{"compound": "α-sodium metavanadate", "system": "(001) biaxial strain, ε = -1%", "experimental value": "unstrained NaVO3 (C2/c): band gap 3.1 eV (powder, 295 K, diffuse reflectance)", "method": "rSCAN", "computed Eg^dir [eV]": 3.496}
{"compound": "Be4Se3S", "space_group": "P-43m, cubic", "system": "(111) biaxial strain, ε = -2%", "method": "GLLB-SC", "computed Eg^dir [eV]": 3.948}
{"compound": "strontium iodide", "space_group": "Fm-3m, cubic", "system": "(001) biaxial strain, ε = +1.5%", "method": "HSE06@PBE", "computed Eg^dir [eV]": 3.986}
{"compound": "titanium orthosilicate", "space_group": "C2/m, monoclinic", "system": "+3% [010] uniaxial strain, lateral dimensions fixed", "method": "SCAN", "computed Eg^dir [eV]": 3.144}
{"compound": "Li5Cl4Br", "space_group": "Immm", "system": "at 7.5 GPa", "method": "PBE0@PBE", "computed Eg^dir [eV]": 8.256}
{"compound": "In2AlGaO6", "space_group": "R3, rhombohedral", "system": "under 6 GPa", "method": "HSE06@PBE", "computed Eg^dir [eV]": 3.985}
{"compound": "YScGaN3", "space_group": "P3m1, trigonal", "system": "uniaxial strain ε = +1% along [11-20]", "method": "HSE06", "computed Eg^dir [eV]": 2.905}
{"compound": "germanium nitride", "space_group": "I-43d, cubic", "system": "under 4 GPa", "method": "PBE0@PBE", "computed Eg^dir [eV]": 4.349}
{"compound": "K2Ag2SeTe", "space_group": "P4mm, tetragonal", "system": "uniaxial strain ε = +2.4% along [001]", "method": "HSE06@PBE", "computed Eg^dir [eV]": 1.358}
{"compound": "CsRbLi4Br6", "space_group": "C2/m, monoclinic", "method": "HSE06@PBE", "computed Eg^dir [eV]": 5.253}
{"compound": "AlInPSb", "space_group": "Pmm2", "method": "PBE", "remark": "doubtful: the gap is so narrow that the bands may be crossed or inverted", "computed Eg^dir [eV]": 0.135}
{"compound": "B3 magnesium selenide", "experimental value": "band gap 4.0 eV (zincblende)", "method": "GW (G₀W₀@PBE)", "computed Eg^dir [eV]": 4.028}